Computed values

crystal; space group; case; method; V/N [Å³/atom]; observed
TaRu5; P4/mmm; -; HSE06 hybrid DFT; 14.1; -
LaNiZn; P4/nmm; -; optB88-vdW; 20.4; -
CuZnCl3; Cmc2_1; -; HSE06+D3(BJ); 21.4; -
Nb3Ru4Al; I4/mmm; -; SevenNet-0 (machine-learned potential); 15.5; -
Ti2Ag; I4/mmm; +2% uniaxial strain along [100]; DFT-LDA; 16.1; -
Y3Au2In; P4/mmm; ε_biax = -2% in the (100) plane; DFT (PBEsol); 23.1; -
hexagonal lanthanum oxide; -; -; r2SCAN meta-GGA; 16.4; La2O3 (Ia-3): volume 18.62 Å³/atom (diffraction)
TiSi2C3; P3m1; at 10 GPa; r2SCAN meta-GGA; 10.7; -
CsRbV2N4; F-43m; -2% uniaxial strain along [110]; AM05; 17.7; -
MgZrN2; I4_1/amd; ε_biax = -1% in the (001) plane; r2SCAN meta-GGA; 11.3; -
CoB; P-6m2; -; DFT (PBEsol); 8.1; CoB (Pnma): volume 7.86 Å³/atom (diffraction)
Sn3S4Se2; C2/m; -; r2SCAN+D3(BJ); 24.3; -
Mg5CdTe3Se3; Pmm2; -; PBEsol+D3(BJ); 22.3; -
MgHf2C; P6_3/mmc; -; DFT (PBEsol); 17.9; -
IrPdMg2; Fm-3m; -; r2SCAN meta-GGA; 15.1; -
Li2ThGeSe4; P2/m; -; DFT-LDA; 22.1; -
LuSeF; P4/nmm; -; rev-vdW-DF2; 16.8; -
YIrCoSi2; I-4m2; -; optPBE-vdW; 15.9; -
Zr2Pd4HgAu; Cmmm; -; GAM; 18.0; -
In5Al2P7; R3m; -; DFT (PBEsol); 23.9; -
Ti3Cu4; I4/mmm; -0.5% axial strain in the [001] direction; HSE06 hybrid DFT; 13.9; unstrained Ti3Cu4 (I4/mmm): volume 13.86 Å³/atom (diffraction)
Hf2Pb; I4/mcm; -; DFT (PBEsol); 22.5; -
Cu2TlAlS4; I-42m; -; PBEsol+U; 19.8; -
YScZr; P3m1; -; SevenNet-l3i5 (machine-learned potential); 26.3; -
InAl3P3Bi; P3m1; -; DFT-LDA; 23.5; -
Al5NAs3Sb; Cm; -; HSE06 hybrid DFT; 20.8; -
Ba2ScTiO6; Fm-3m; -; r2SCAN meta-GGA; 13.7; -
SrSb2SnO6; R3; at a pressure of 4 GPa; r2SCAN+SOC; 14.9; -
Ba3Sr2SnS6; C2; -; r2SCAN+rVV10+SOC; 29.6; -
VRhZn; P4/nmm; -; DFT (PBEsol); 13.2; -
Hf3Fe2Ni; P4/mmm; -; r2SCAN meta-GGA; 15.4; -
rutile SnO2; P42/mnm; -3.6% biaxial strain in the (100) plane; PET-OMat-S+D3(BJ) (machine-learned potential); 12.1; unstrained SnO2 (P42/mnm): volume 11.91 Å³/atom (diffraction)